Simulation summary

formula  symmetry  measured  method  theoretical electronic band gap [eV]
LiGe2N3  Cmc21, No. 36  band gap 4.16 eV  HSE06  4.4
AgFeI4  I-42m, No. 121  -  r2SCAN+rVV10  0.8
Ca(N3)2  I422, No. 97  -  DD-RSH-CAM  6.7
BaAc2O4  P63/mmc  -  HSE06  4.3
MnRhO4  P-421m  -  r2SCAN+U  0.0
Pb2VO3F3  Cm, No. 8  -  HSE06  3.7
ClOF3  Cm, No. 8  -  r2SCAN+rVV10  4.1
LuYV2O8  I-4m2, No. 119  -  HSE06  4.5